| Formula | Space group | System | measured | Theory | Remark | Result |
|---|---|---|---|---|---|---|
| NbTiB4 | #71 | - | - | WC | - | density of electronic states g(E) within roughly 0.4 eV on either side of the Fermi level 0.242 states/eV per atom |
| (001)-oriented Zn2MgO3 surface | #71 | 9.0 Å film | Zn2MgO3 (alloy, P63mc): band gap = 3.99 eV (film, optical transmission) | PBEsol | - | computed E_g 0.79 eV |
| (11-20)-oriented WC-type MoN surface | #187 | 8.5 Å film | - | rev-vdW-DF2 | - | surface energy per unit area 2.35 J/m2 |
| ZnGeN2 | #166 | - | ZnGeN2 (Pna21): volume = 11.40 Å³/atom (diffraction) | PBE | - | average volume per atom 9.9 Å3/atom |
| ZrTaC2 | P4/mmm | (110) surface, 6.9 Å film | - | PBEsol | - | work function 3.47 eV |
| Ba4ZrTi3O12 | Im-3m | - | - | PBEsol | - | crystal density 6.225 g/cc; average nearest-neighbor distance 2.152 angstrom; lattice parameter a 8.046 angstrom; avg. distance from Ti to its 6 NNs 1.990 angstrom; avg. distance from Zr to its 6 NNs 2.077 angstrom |
| InPt4La | #216 | neutral indium on the platinum site, 24-atom cell, from the pure elements | - | MACE-MPA-0 (machine-learned potential) | - | E_f 0.40 eV |
| (111)-oriented gamma-Ni surface | - | 4.0 Å film | Ni (Fm-3m): mean surface energy = 1.81 J/m² (solid-vapor, at the melting point) | PBE | doubtful: it includes the strain energy of another functional's geometry | surface energy per unit area 1.92 J/m2 |
| η-TiNi3 | P63/mmc | (0001) surface, 18.7 Å film | - | MACE-MPA-0 (machine-learned potential) | - | surface energy per unit area 1.94 J/m2 |
| Al3InAs2Sb2 | #6 | - | - | RPBE | - | hole eff. mass (directional harmonic avg.) 0.190 m_0 |
| MoSnSe4 | #187 | substitutional indium on the tin site, 1 in 4 | - | rev-vdW-DF2 | - | lattice parameter a 3.530 angstrom; unit cell dimension c 12.70 angstrom; doped-site bond distance d_avg, averaged over the 6 nearest neighbours 2.718 angstrom; per-atom volume change ΔV/V_0 -0.355 % |
| Al2GaInP4 | #156 | neutral phosphorus on the indium site, 32-atom cell, from the pure elements | - | PBE | doubtful: it includes the strain energy of another functional's geometry | E_f 1.59 eV |
| (100)-oriented ZnMg4O5 surface | #12 | 4.3 Å film | - | r2SCAN+rVV10 | - | ionization energy 4.53 eV |
| BiMnK | #129 | - | - | PBEsol | - | computed largest eigenvalue gap in the neighborhood of the Fermi level 0.579 eV; computed E_gap (HOMO-LUMO) 0.579 eV |
| WSeS | #12 | two-dimensional (2D) nanosheet, 2 layers | - | rev-vdW-DF2 | - | ionization energy 5.24 eV |
| BiPtY | #216 | substitutional silicon on the bismuth site, 1 in 8 | - | PBEsol | doubtful: it includes the strain energy of another functional's geometry | substitution energy E_sub 0.43 eV |